First-principles data

With r2SCAN meta-GGA, we obtain for YbAs₂O₄Cl in Pnc2 a crystallographic density D_x of 6.02 g/cm3, a ΔE vs. competing phases of -19 meV atom⁻¹, a cohesive energy per atom of 4.52 eV atom⁻¹ and a DOS at the Fermi level of 0.26 per eV per atom.

Calculations on Ni2PtZnAl2 in P-3m1 with r2SCAN meta-GGA yield a net magnetization of 0.00 μB per atom.

With r2SCAN meta-GGA, we obtain for LiAlS2 in P212121 a volume of 20.5 Å³/atom.

Calculations on Mn₂Ge₃ in P3̄m1 with r2SCAN meta-GGA yield a modulus of rigidity of 18.7 GPa and a Young modulus of 51.2 GPa.

Calculations on La2Zn17 in R-3m with DFT (PBE) yield a formation enthalpy of -0.27 eV atom⁻¹. In the lab, La2Zn17 (R-3m) shows a formation enthalpy of -473 kJ/mol (give or take 0.036, at 298 K, by solution calorimetry in tin).

With r2SCAN meta-GGA, we obtain for KIOF₄ in P2₁/m a theoretical energy band gap of 5.67 eV.

With r2SCAN meta-GGA, we obtain for Eu₂BN₂Br in R3̄m (remark: the magnetic order is undecided) a net magnetization of 2.33 μB per atom.

With r2SCAN meta-GGA, we obtain for BaPt₂Ga₃ in P6/mmm a formation enthalpy of -0.65 eV atom⁻¹.

Calculations on Ba₂Mn₃As₄ in Amm2 (transition: Néel) with r²SCAN fit to orders yield a molecular-field Néel point (fit to ordered spin states) of 1336 K, a θ_CW (fit to energies of magnetic configurations) of -2276 K and a magnon speed from a fit to the energies of magnetic configurations of 44.3 km s⁻¹.

With r²SCAN+U, we obtain for AgCr(SO₄)₂ in C2/m a crystallographic density D_x of 3.91 g/cm3.

Calculations on FeCrVO₇ in R3 with PBE+U yield a volume of 17.6 Å³/atom.

Calculations on FeCo₂B in Pnma with DFT (PBE) yield a crystallographic density D_x of 8.02 g/cm3, a cohesive energy per atom of 5.52 eV atom⁻¹ and a DOS at the Fermi level of 1.02 per eV per atom.

With r2SCAN meta-GGA, we obtain for Eu2H3Br in P-3m1 (remark: the magnetic order is undecided) a maximum local magnetic moment of 6.66 μ_B, a spontaneous magnetization of 1.61 T and an energy advantage of parallel spin alignment over the best alternative arrangement of 0.0 meV per magnetic atom.

With r²SCAN+U, we obtain for LiVCl₃ in P6₃22 a maximum local magnetic moment of 2.45 μ_B, a spontaneous magnetization of 0.00 T and an energy advantage of parallel spin alignment over the best alternative arrangement of -124 meV per magnetic atom.

With r²SCAN+U, we obtain for MnO in P4̄3m a volume of 16.7 Å³/atom. In the lab, MnO (Fm-3m) shows a volume of 11.02 Å³/atom (diffraction).

With r2SCAN meta-GGA, we obtain for AuSn₂ in Fm3̄m a theoretical energy band gap of 0.00 eV. In the lab, AuSn2 (Pbca) shows a band gap of 0 eV (a metal, no gap).

Calculations on ErSF in Pnma with DFT (PBE) (remark: 4f levels left out) yield a theoretical direct band gap of 3.85 eV.

With r²SCAN+rVV10, we obtain for VBr₂ in R3̄m a net magnetization of 0.00 μB per atom.

With r2SCAN meta-GGA, we obtain for TmPt₄Hg in F4̄3m a crystallographic density D_x of 17.80 g/cm3, a ΔE vs. competing phases of -1 meV atom⁻¹ and a DOS at the Fermi level of 0.32 per eV per atom.

With G0W0 with the Bethe-Salpeter equation (from r²SCAN), we obtain for SrTa₂O₆ in Pnma a theoretical optical energy gap from BSE on top of G0W0 of 4.64 eV, a lowest G₀W₀-BSE excitation energy at Q = 0 of 4.64 eV and a theoretical excitonic binding energy entering the optical bandgap of 0.64 eV. In the lab, SrTa2O6 (Pnma) shows a band gap of 4.4 eV (powder, diffuse-reflection absorption spectroscopy).

Calculations on Cs2NiO3 in C2/m with r²SCAN+U yield a volume of 22.6 Å³/atom.

With DFT (PBE), we obtain for Cs3TeI in R-3 a crystallographic density D_x of 3.08 g/cm3, a ΔE vs. competing phases of 56 meV atom⁻¹ and a cohesive energy per atom of 2.37 eV atom⁻¹.

Calculations on BaLaFe₈ in P4/mmm with r2SCAN meta-GGA yield a maximum local magnetic moment of 2.93 μ_B, a spontaneous magnetization of 0.00 T, an absolute spin polarisation at the Fermi level of 0.0 % and an energy advantage of parallel spin alignment over the best alternative arrangement of -33 meV per magnetic atom.

Calculations on Mg₂ScRuO₆ in C2 with r2SCAN meta-GGA yield a theoretical direct band gap of 1.48 eV.

Calculations on CaYbH₄ in P2₁/m with HSE06 hybrid DFT yield a theoretical energy band gap of 1.97 eV.

Calculations on FeNiP in F-43m (no spin) with r2SCAN meta-GGA yield a theoretical energy band gap of 0.00 eV.

With r²SCAN+U, we obtain for Li₃Ni₂MoO₆ in C2/m a volume of 9.2 Å³/atom.

Calculations on MoGeSi in P4/nmm with r2SCAN meta-GGA yield a crystallographic density D_x of 7.66 g/cm3, a ΔE vs. competing phases of 34 meV atom⁻¹, a cohesive energy per atom of 5.00 eV atom⁻¹ and a DOS at the Fermi level of 0.08 per eV per atom.

With r²SCAN+rVV10, we obtain for ZrNS in P3̄m1 a formation enthalpy of -1.54 eV atom⁻¹.

Calculations on NaIrIn₂ in Cmcm with r2SCAN meta-GGA yield a formation enthalpy of -0.21 eV atom⁻¹.

With r2SCAN meta-GGA, we obtain for Sr₂NiFeO₆ in P4/mmm a net magnetization of 0.40 μB per atom. Experiment gives SrFe0.5Ni0.5O3 (alloy, Pm-3m) a saturation moment per atom of 0.36 μB (5 K, SQUID magnetometry).

With r2SCAN meta-GGA, we obtain for Cu2Al3AsSe4 in I-4m2 a formation enthalpy of -0.71 eV atom⁻¹.